{"formula": "orthorhombic ScPb2NbO6", "sg": "Amm2", "case": "ε_biax = -2% in the (001) plane", "experiment": "unstrained ScPb2NbO6 (alloy, Pm-3m): band gap = 3.2 eV (optical absorption edge)", "xc": "PBE0", "theoretical smallest direct gap [eV]": 4.499}
{"formula": "orthorhombic ordered Sn0.5Ge0.5S", "sg": "Pmn2_1", "case": "at 2 GPa", "xc": "rVV10", "lattice constant a [Å]": 3.874, "lattice constant b [Å]": 10.90, "lattice constant c [Å]": 4.313, "density [g/cm³]": 4.658, "mean distance to the nearest neighbour [Å]": 2.570, "shortest distance from S to its first shell of neighbours [Å]": 2.466}
{"formula": "orthorhombic BaSrCoNiO5", "sg": "Pmmm", "case": "at 4 GPa", "xc": "DFT (PBE)", "magnetic moment [μB/atom]": 0.47}
{"formula": "TiSiC2", "sg": "P3m1", "case": "-1% biaxial strain in the (0001) plane", "xc": "PET-OMat-S (machine-learned potential)", "energy relative to the unstrained cell [meV/atom]": 2.343, "mean in-plane stress, positive in tension [GPa]": -3.256}
{"formula": "HfMoS2Te2", "sg": "P3m1", "case": "+0.8% biaxial strain in the (0001) plane", "xc": "DFT-LDA", "density of states within about 0.2 eV of the Fermi level [states/eV per atom]": 0.400}
{"formula": "α-quartz SiO2", "sg": "P3221", "experiment": "SiO2 (amorphous): electron mass = 0.5 m_e (film, tunnelling effective mass, thermally grown thin oxide, Fowler-Nordheim tunnelling)", "xc": "DFT (PBEsol)", "electron effective mass [m_e]": 0.50}
{"formula": "orthorhombic Eu2Mn2Zn3Sb", "sg": "Cmcm", "xc": "PBE+U", "largest spin moment on one atom [μB]": 6.760}
{"formula": "PbSnSeTe", "sg": "P3m1", "xc": "DFT-LDA", "density [g/cm³]": 5.965, "mean distance to the nearest neighbour [Å]": 2.843, "lattice constant c [Å]": 10.39, "mean distance from the Sn site to its 4 nearest neighbours [Å]": 2.976}
{"formula": "monoclinic ordered Sn0.625Ge0.375O", "sg": "Cm", "xc": "vdW-DF-C09", "remark": "doubtful: it includes the strain energy of another functional's geometry", "formation energy [eV/atom]": -1.34}
{"formula": "monoclinic HfTiN", "sg": "Pm", "xc": "PET-OMat-S (machine-learned potential)", "lowest optical phonon at the zone centre (negative if imaginary) [cm⁻¹]": 81.28}
{"formula": "trigonal SnO2 (tin dioxide)", "sg": "P3_121", "experiment": "SnO2 (rutile, P42/mnm): formation enthalpy = -138.8 kcal/mol, or -2.006 eV/atom", "xc": "DFT (r2SCAN)", "formation energy [eV/atom]": -1.47}
{"formula": "trigonal Mg2BeZn3Te6", "sg": "P3m1", "xc": "DFT (PBEsol)", "electron effective mass [m_e]": 0.12}
{"formula": "zinc-blende germanium carbide", "sg": "F-43m", "xc": "DFT (r2SCAN)", "mean electronic relative permittivity": 7.546, "long-wavelength refractive index (mean over directions)": 2.747, "birefringence (extraordinary less ordinary index)": 0.000}
{"formula": "L12 Fe3Au", "xc": "WC", "remark": "doubtful", "mean Fermi velocity [10⁵ m/s]": 3.352}
{"formula": "Ga3PAs2", "sg": "P3m1", "case": "-1.5% biaxial strain in the (0001) plane", "xc": "SevenNet-0 (machine-learned potential)", "volume [Å³/atom]": 22.3}
{"formula": "monoclinic Pd2TeSeS2", "sg": "Pc", "case": "+1.2% strain applied along the [001] axis", "xc": "PET-MAD-S 1.6 (machine-learned potential)", "volume [Å³/atom]": 23.3}